| crystal | space group | case | functional | remark | result | experiment |
|---|---|---|---|---|---|---|
| MnGe3S2Se2 | Imm2 | -1.5% biaxial strain in the (001) plane | PBE | - | calculated bandgap 0.00 eV | - |
| β-GaN | - | uniaxial strain ε = +2.25% along [001] | Tersoff (force field) | - | elastic strain energy 2.919 meV/atom; σ (uniaxial, tension positive) 3.718 GPa | - |
| Y$_2$PF$_3$ | Cmmm | - | PBEsol | without LO-TO splitting | highest-frequency Γ mode without LO–TO splitting 513 cm-1 | - |
| SrO$_2$ | Fm-3m | under an applied pressure of 4 GPa | r²SCAN | - | volume 15.9 Å³ per atom | SrO2 (I4/mmm) at ambient pressure: volume = 13.76 Å³/atom (diffraction) |
| tetragonal TiZnCu2S4 | I-42m | - | PBEsol | - | m$_e$* 1.07 m₀ | - |
| SnSi$_2$C$_3$ | Imm2 | - | PET-MAD-S 1.6 (machine-learned potential) | - | E$_f$ 0.08 eV per atom | - |
| Cu$_3$AgBr$_4$ | P-43m | +2% (001) biaxial strain | GLLB-SC | - | calculated bandgap 2.01 eV | - |
| Fe$_2$CoNi | P2/m | -2.4% (100) biaxial strain | PBE | - | total magnetic moment per atom 1.90 μB per atom | - |
| PbSrRu$_2$O$_6$ | Fm-3m | under an applied pressure of 3 GPa | MACE-MPA-0 (machine-learned potential) | - | volume 12.6 Å³ per atom | - |
| ordered Hf$_{0.8}$Zr$_{0.2}$C | I4/mmm | +1.5% (001) biaxial strain | WC | - | calculated bandgap 0.00 eV | - |
| NaH$_6$TeO$_6$F | R3 | uniaxial strain ε = -2.4% along [0001] | PBE | - | elastic strain energy 1.043 meV/atom; σ (uniaxial, tension positive) -1.280 GPa | - |
| CdCaCl$_4$ | - | two-dimensional (2D) nanosheet | PW91 | - | E$_{vac}$ − E$_{CBM}$ 4.06 eV | - |